Computed values

Measurements on bulk BiSbSe2Te (tetradymite solid solution, R-3m) find a band gap of 0.3 eV (77 K, scanning tunneling spectroscopy).
Task: estimate the PBE0@PBE result for an isolated sheet of BiSbSe₂Te in #160 (1 layer).
Answer: theoretical smallest direct gap 2.374 eV

Task: estimate the DFT (PBEsol) result for the (110) surface of CoPd2Ni in Pmm2 (6.4 Å film).
Answer: surface energy 1.86 J/m2

Task: estimate the DFT (PBE) result for the (100) surface of Hf₄PtCd in #12 (11.5 Å film).
Answer: surface energy 2.52 J/m2

Task: estimate the DFT (PBE) result for MoW₅CoIr in #25.
Answer: volume 15.4 Å³/atom

Q: What does DFT (PBE) give for the (11-20) surface of BiPd in P63/mmc (6.5 Å film)?
A: The density of states within about 0.2 eV of the Fermi level is 0.824 states/eV per atom.

Q: What does PBEsol+D3(BJ) give for an isolated sheet of Bi₂Te₂S in #166 (2 layers)?
A: The hole mass (harmonic mean over directions) is 0.305 m_e.

Task: estimate the DFT (PBE) result for a Sb dopant on a Zn site (SbZn) in ordered Hg₀.₅Zn₀.₅Te in #160 (1 in 7).
Answer: theoretical widest gap near the Fermi level 0.296 eV and theoretical gap between filled and empty levels 0.000 eV

Task: estimate the DFT-LDA result for the (100) surface of SnBi in #119 (15.5 Å film).
Answer: surface energy 0.41 J/m2

Task: estimate the DFT-LDA result for a Ge dopant on a Sb site (GeSb) in ZnSnSb₂ in #122 (1 in 16) (remark: doubtful: it includes the strain energy of another functional's geometry).
Answer: substitution energy 0.48 eV

Q: What does DFT (PBEsol) give for CsRbH2 in P4/mmm?
A: The density is 3.197 g/cm³, the mean distance to the nearest neighbour is 3.055 Å, the mean distance from Rb to its 6 nearest neighbours is 3.059 Å and the mean distance from Cs to its 6 nearest neighbours is 3.059 Å.

Task: estimate the DFT (PBEsol) result for a vanadium dopant on a Cr site in Li₂CrO₄ in #63 (25% V).
Answer: net spin moment of the cell 0.983 μB and largest spin moment on one atom 0.201 μB

Task: estimate the PW91 result for ordered Ge₀.₂₅Si₀.₇₅O₂ in #47 (remark: doubtful: it includes the strain energy of another functional's geometry).
Answer: formation energy -2.32 eV/atom

Task: estimate the MEAM (force field) result for the (10-10) surface of MgAl in R-3m (3.5 Å film).
Answer: surface energy 0.60 J/m2

Q: What does WC give for an isolated sheet of ordered ZrSnS₂Te₀.₅Se₁.₅ (remark: doubtful: it includes the strain energy of another functional's geometry)?
A: The formation energy is -0.83 eV/atom.

Measurements on TiO2 (P42/mnm) find an ionisation energy of 7.57 eV (single crystal, (001) face, UPS work function plus XPS valence-band edge).
Q: What does DFT (PBE) give for the (100) surface of rutile (TiO₂) (13.9 Å film)?
A: The ionization energy is 7.58 eV.

Task: estimate the DFT (PBE) result for a (010) slab of Ba₂AlAs (about 8 Å thick (on the ordered crystal's own axes), with In for the outermost Al).
Answer: density of states within about 0.2 eV of the Fermi level 1.024 states/eV per atom

Task: estimate the DFT (PBE) result for a Ru dopant on a Co site (RuCo) in CoNiSi₄ in #59 (1 in 4) (remark: doubtful: it includes the strain energy of another functional's geometry).
Answer: substitution energy 0.70 eV

Task: estimate the DFT (PBEsol) result for the (100) surface of ordered CdS₀.₆Se₀.₄ in #119 (4.2 Å film).
Answer: surface energy 0.33 J/m2

Q: What does DFT (PBEsol) give for Mg₃NiO₄ in #221 (remark: not the ground state)?
A: The volume is 9.1 Å³/atom.

Q: What does DFT-LDA give for HfSTe in #156?
A: The density of states within about 0.4 eV of the Fermi level is 0.176 states/eV per atom.

Q: What does DFT (PBEsol) give for La4N3HF2 in Pm?
A: The mean electron effective mass is 1.07 m_e.

Q: What does revPBE give for Nb substituting for Hf (site 1 of 2) in Hf2ZrTiO8 in Pm (1 in 4)?
A: The net spin moment of the cell is 1 μB and the largest spin moment on one atom is 0.402 μB.

Task: estimate the DFT (PBEsol) result for Ca6Ag6SbAsP4 in P-6.
Answer: bulk modulus 72 GPa

Q: What does DFT-LDA give for the (001) surface of arsenopyrite-type RuSbTe (6.1 Å film) (remark: doubtful: it includes the strain energy of another functional's geometry)?
A: The surface energy is 1.01 J/m2.